Simulation summary

YMg$_{2}$Co$_{2}$ intermetallic (space group #63)
functional: r²SCAN
largest local moment: 1.85 Bohr magnetons
magnetization: 0.00 T
absolute spin polarisation at the Fermi level: 0.0 %
magnetic energy difference ΔE = E$_{other}$ − E$_{FM}$ (lowest-energy other order): -3 meV per magnetic atom

α-tin monosulfide (space group #62)
functional: r2SCAN+rVV10
Sn s-orbital contribution to the top of the valence band: 40 %

Hg$_{3}$Te$_{2}$Cl$_{2}$ (space group #199)
functional: HSE06
calculated band gap E$_{g}$: 2.8 eV
observed: band gap 2.6 eV

CoFeO2(OH)2 (space group Pm)
functional: r2SCAN+rVV10
largest local moment: 3.80 Bohr magnetons
magnetization: 0.00 T
magnetic energy difference ΔE = E$_{other}$ − E$_{FM}$ (lowest-energy other order): -50 meV per magnetic atom

titanium(III) oxychloride (TiOCl) (space group #59), element: Ti
functional: r2SCAN+U+V
average U value from linear response theory with r²SCAN: 4.58 eV
mean linear-response V (metal–ligand, r2SCAN): 0.62 eV

Hf4B4Bi3 (space group P-3m1)
functional: r2SCAN+rVV10
formation energy per atom: -0.6 eV per atom

manganese silicon phosphide (MnSiP$_{2}$) (space group #122)
functional: r2SCAN+rVV10
ρ$_{calc}$: 3.10 g/cc
decomposition energy ΔE$_{d}$ (compound minus competing phases): 2 meV per atom
cohesive energy (E$_{coh}$): 4.22 eV per atom

SnGeS2 (space group Pmc21)
functional: optB86b-vdW
calculated monolayer E$_{g}$,dir − E$_{g}$: 0.26 eV
ionisation energy of a free-standing layer: 5.29 eV
vacuum level difference across the freestanding monolayer: 0.35 eV
calculated bandgap difference ΔE$_{g}$ (isolated layer minus bulk crystal): 1.60 eV
isolated-layer net areal moment density m/A: 0 μB per nm²

Cs$_{2}$HgO$_{2}$ (cesium mercury oxide) (space group #139)
functional: HSE06
calculated direct band gap: 3.69 eV
ρ$_{calc}$: 5.71 g/cc
decomposition energy ΔE$_{d}$ (compound minus competing phases): -224 meV per atom

BaMgZnBi2 (space group P3m1)
functional: HSE06+D3
net spin moment: 0.0 μB per atom

LiMg$_{5}$Ni$_{2}$O$_{8}$ (lithium magnesium nickel oxide) (space group #123)
functional: r²SCAN
formation energy per atom: -2.4 eV per atom

A-type lanthanum oxide
functional: r²SCAN
ρ$_{calc}$: 6.59 g/cc
decomposition energy ΔE$_{d}$ (compound minus competing phases): -448 meV per atom
cohesive energy (E$_{coh}$): 6.96 eV per atom
observed: density 6.51 g/cm³ (approximate), cohesive energy 7.04 eV per atom